sodalite-type Ca$_{4}$Al$_{6}$WO$_{16}$ (space group I$\bar{4}$3m)
functional: SCAN
effective isotropic shear modulus μ: 38.0 GPa
isotropic Young's modulus: 100 GPa
Poisson's ratio of a randomly oriented polycrystal: 0.319
C11: 119 GPa
C12: 79.4 GPa
C13: 79.4 GPa

Tl$_{6}$SeI$_{4}$ (thallium selenoiodide) (space group P4/mnc), on the r2SCAN+rVV10 structure
functional: DD-r2SCANH with spin-orbit coupling
calculated electronic band gap: 2.0 eV
experimental value: band gap = 1.86 eV

bismuth zinc oxyborate (space group Pba2, no. 32)
functional: HSE
mean atomic volume: 12 Å³/atom
experimental value: volume = 12.13 Å³/atom (293 K, diffraction)

cubic calcium zirconate (space group Pm$\bar{3}$m)
functional: r²SCAN
atomization energy per atom: 6.66 eV per atom

Heusler Ru$_{2}$TiSn (space group Fm$\bar{3}$m)
functional: HSE
formation enthalpy: -0.8 eV per atom

GdSi (gadolinium monosilicide) (space group Pnma)
functional: LAK
remark: in its own antiferromagnetic order
total magnetic moment per atom: 0.0 μB per atom
experimental value: saturation moment per atom = 3.65 μB (single crystal, in a saturating field, 4.2 K, pulsed-field magnetization up to 40 T)

post-perovskite calcium iridate
functional: revPBE
formation enthalpy: -1.5 eV per atom

IrS$_{2}$ (iridium disulfide) (space group Pnma)
functional: r2SCANh
mean atomic volume: 17 Å³/atom
experimental value: volume = 16.54 Å³/atom (diffraction)

UB$_{4}$ (uranium tetraboride) (space group P4/mbm)
functional: r²SCAN
mean atomic volume: 10 Å³/atom
experimental value: volume = 9.96 Å³/atom (diffraction)

Co$_{3}$Al$_{2}$Si$_{3}$O$_{12}$ (space group Ia$\bar{3}$d)
functional: MS2
spin moment of cobalt: 2.61 Bohr magnetons

SeCl4 (space group C2/c)
functional: r2SCANh
formation enthalpy: -0.4 eV per atom
experimental value: formation enthalpy = -183.3 kJ/mol (298 K)

antifluorite lithium sulfide (space group Fm$\bar{3}$m), on the r2SCAN structure
functional: AFQMC
atomization energy per atom: 3.65 eV per atom
experimental value: cohesive energy = 247.9 kcal/mol (experimental atomization energy per formula unit)

α-chromium
functional: vdW-DF2
bulk modulus B: 165 GPa
experimental value: bulk modulus = 160 GPa (298 K)

CsCl-type CsBr (space group Pm-3m)
functional: vdW-DF-cx
transverse optical phonon frequency at the Γ point: 74.5 cm-1
experimental value: zone-centre TO phonon = 73.26 cm⁻¹ (300 K)

D03 Fe$_{3}$Ga (space group Fm$\bar{3}$m)
functional: MS2
cell length a: 5.703 Å
experimental value: a = 5.812 Å

La$_{5}$Ge$_{3}$ (space group P6$_{3}$/mcm)
functional: r²SCAN
mean atomic volume: 31 Å³/atom